* SnO2, (100) film, about 7 Å thick: r²SCAN+rVV10 ionization potential 8.39 eV
* TiVSi2 (space group Pmmm), neutral Ti-on-vanadium antisite, 32-atom host supercell, chemical potentials taken from the elemental phases: r2SCAN meta-GGA defect formation energy -0.38 eV
* HgZnSTe (space group R3m): Stillinger-Weber (force field) highest zone-centre vibration of the computed cell 400.0 cm⁻¹
* orthorhombic magnesium silicon nitride, neutral N vacancy defect (site 1 of 2), cell size N_atoms = 32: PBE0+D4 (remark: doubtful) calculated widest gap near the Fermi level 2.069 eV [measured: undoped MgSiN2 (wurtzite-type superstructure, orthorhombic, Pna21): band gap 5.6 eV (powder, X-ray absorption and emission spectroscopy)]
* SnCuAg2 (space group Pmmn): RPBE density of states within about 0.2 eV of the Fermi level 0.299 states/eV per atom
* CoFeMn (space group I4mm), (100)-oriented surface, 5.6 Å thick film: MEAM (force field) surface energy 2.04 J/m²
* NiCoFe (space group Imm2): DFT (PBEsol) net moment 1.59 μB per atom [measured: Fe0.3333Co0.3333Ni0.3333 (alloy, Fm-3m): saturation moment per atom 1.7 μB (5 K, SQUID magnetometry)]
* ordered Ge0.75Si0.25 (space group P-3m1), P at the Si position, sublattice concentration 1/8: HSE06 hybrid DFT calculated gap between filled and empty levels 0.000 eV
* GeSb2Se4 (space group R-3m), neutral interstitial Se, cell size N_atoms = 28: DFT (PBEsol) largest shift of a host atom 0.769 Å
* NiAs-type nickel bismuthide (space group P6_3/mmc), (11-20)-oriented surface, 8.2 Å thick film: DFT (PBEsol) surface energy 0.93 J/m²
* theta-alumina (space group C2/m), F at the O position (site 2 of 3), dopant: F, 8.33%: DFT (PBEsol) lattice constant a 12.18 Å, lattice constant b 2.884 Å, lattice constant c 5.690 Å, mean distance from the doped site to its 3 nearest neighbours 1.947 Å, change in volume per atom 2.684 %
* wurtzite cadmium selenide (space group P6_3mc), (10-10)-oriented surface, 11.2 Å thick film: rSCAN electron affinity 4.42 eV [measured: CdSe (wurtzite, P63mc): electron affinity 4.95 eV (300 K)]
* H2CuSO5 (space group P-1), sheet, N = 2 layers: PBE+D3(BJ) (remark: doubtful) mean electron mass 2.98 electron masses
* ordered Ta0.5Nb0.5C (space group P-6m2): PET-OMAD-S (machine-learned potential) volume 12.9 Å³ per atom
* MgCaC4 (space group Cm), (010)-oriented surface, 5.5 Å thick film: DFT (PBE) electron affinity 3.41 eV
* CO2 (space group Ima2), P substituting for O (site 2 of 3), 12.5% P: r2SCAN meta-GGA net spin moment of the cell 1 μB, largest spin moment on one atom 0.365 μB